{"formula": "BaCaCd4As4", "sg": "Cmmm", "xc": "r2SCAN", "ΔH_f [eV per atom]": -0.6}
{"formula": "WNi2Si3", "sg": "Pmc21", "case": "+1.5% equibiaxial strain in (100)", "xc": "HSE06", "electronic DOS in a window of about ±0.4 eV centered on the Fermi energy [states/eV per atom]": 0.180}
{"formula": "ScZrBi", "sg": "P4/nmm", "xc": "PBEsol+U", "theoretical bandgap energy [eV]": 0.0}
{"formula": "W4AuGeC2", "sg": "P-6m2", "case": "using the Cr4AuGeC2 cell parameters", "xc": "HISS", "electronic DOS in a window of about ±0.2 eV centered on the Fermi energy [states/eV per atom]": 0.433}
{"formula": "RbPbCl3", "sg": "R-3c", "xc": "PBEsol", "V/N [Å³ per atom]": 33}
{"formula": "Ti2Co4InAl", "sg": "P4/mmm", "xc": "r2SCAN", "remark": "doubtful", "ΔH_f [eV per atom]": -0.4}
{"formula": "Co2RuPd", "sg": "P21/m", "xc": "HSE06", "theoretical bandgap energy [eV]": 0.0}
{"formula": "Cu2ScIn5P4S4", "sg": "I-42m", "xc": "r2SCAN", "V/N [Å³ per atom]": 24}
{"formula": "ZrRhAs", "sg": "P4/nmm", "xc": "HSE06", "softest optical mode frequency at q = 0 (negative if unstable) [1/cm]": -61.23}
{"formula": "Cu7Si2", "sg": "P-3m1", "case": "at a pressure of 6 GPa", "xc": "PBEsol", "electronic DOS in a window of about ±0.2 eV centered on the Fermi energy [states/eV per atom]": 0.234}
{"formula": "LaAsS4", "sg": "I41/a", "xc": "SevenNet-0 (machine-learned potential)", "bulk modulus [GPa]": 58}
{"formula": "In3GaPAs3", "sg": "Cm", "case": "(001) biaxial strain, ε_∥ = +2%, ε_⊥ = 0", "xc": "HSE06", "theoretical bandgap energy [eV]": 0.4}
{"formula": "FeZnPb2O6", "sg": "R3", "case": "+1.5% strain applied along the [0001] axis", "xc": "r2SCAN", "net magnetization [μB per atom]": 0.4}
{"formula": "Hg3SSe2", "sg": "P3m1", "case": "+1% strain applied along the [0001] axis", "xc": "HSE06", "theoretical bandgap energy [eV]": 0.0}
{"formula": "Ta2GaC MAX phase", "sg": "P63/mmc", "xc": "rSCAN", "electronic DOS in a window of about ±0.2 eV centered on the Fermi energy [states/eV per atom]": 0.361}
{"formula": "C3H3N7O3", "sg": "P-1", "xc": "HSE06+D3", "electron band mass [m₀]": 7.77}
{"formula": "KPtH3", "sg": "P63/mmc", "xc": "r2SCAN", "remark": "doubtful", "electronic DOS in a window of about ±0.2 eV centered on the Fermi energy [states/eV per atom]": 0.083}
{"formula": "CdHg3STe3", "sg": "Amm2", "case": "(001) biaxial strain, ε_∥ = +2%, ε_⊥ = 0", "xc": "MACE-MPA-0 (machine-learned potential)", "ΔE vs. the undeformed cell [meV per atom]": 6.297, "⟨σ_∥⟩ (tension positive) [GPa]": 1.420}
{"formula": "AgCuBi", "sg": "I4/mmm", "case": "+2.4% uniaxial strain along [100]", "xc": "HSE06", "electronic DOS in a window of about ±0.2 eV centered on the Fermi energy [states/eV per atom]": 0.395}
{"formula": "Zr5Zn4Al", "sg": "P4/mmm", "xc": "r2SCAN", "V/N [Å³ per atom]": 19}
{"formula": "CH3F2NOS", "sg": "P-1", "case": "-1% biaxial strain in the (100) plane", "xc": "r²SCAN+D3(BJ)", "V/N [Å³ per atom]": 11}
{"formula": "CoPt3", "sg": "Cmmm", "xc": "PET-OMat-S (machine-learned potential)", "ΔH_f [eV per atom]": 0.0}
{"formula": "PbSnZnTe3", "sg": "I4mm", "xc": "r2SCAN", "V/N [Å³ per atom]": 31}
{"formula": "NbS", "sg": "Fm-3m", "xc": "r2SCAN", "ΔH_f [eV per atom]": -0.6}
{"formula": "FePd", "sg": "R-3m", "xc": "vdW-DF-cx", "net magnetization [μB per atom]": 1.6, "measured": "FePd (alloy, Fm-3m): saturation moment per atom = 1.685 μB (magnetic induction)"}
{"formula": "C8H5ClN4", "sg": "P-1", "case": "at 4.5 GPa", "xc": "r²SCAN+D3(BJ)", "V/N [Å³ per atom]": 9, "measured": "C8H5ClN4 (P-1) at ambient pressure: volume = 11.48 Å³/atom (187 K, diffraction)"}
{"formula": "NbSn2S3Se3", "sg": "R3", "xc": "HSE06", "remark": "doubtful: it includes the strain energy of another functional's geometry", "ΔH_f [eV per atom]": -0.6}
{"formula": "FeRuZn6", "sg": "Cmcm", "case": "sheared by +1.5% between the [010] and [001] axes", "xc": "PBEsol", "net magnetization [μB per atom]": 0.0}
{"formula": "GeSeTe", "case": "sheet, using the PtSeTe cell parameters", "xc": "rev-vdW-DF2", "remark": "doubtful: a control may not isolate what it is meant to, or may not be quite as described", "theoretical bandgap energy [eV]": 0.0}
{"formula": "K2MoOCl5", "sg": "I4mm", "case": "-3% strain applied along the [100] axis", "xc": "ωB97X", "largest single-site spin moment (m_max) [Bohr magnetons]": 0.915}
{"formula": "Sn3SSe3Te2", "sg": "P3m1", "case": "P3m1-ordered, unlike-pair fraction 0%", "xc": "LDA", "remark": "doubtful: it includes the strain energy of another functional's geometry", "ΔE relative to the P3m1 ordered structure (25% unlike pairs) [meV per atom]": 0.433}
{"formula": "VCuAl", "sg": "P4/nmm", "xc": "r2SCAN", "a-axis length [Å]": 3.068, "c-axis lattice parameter [Å]": 8.435, "calculated density [g/cm³]": 5.918, "nearest-neighbor distance averaged over all atoms [Å]": 2.508, "shortest Al nearest-neighbour distance [Å]": 2.543, "maximum first-shell bond length around aluminum [Å]": 3.068}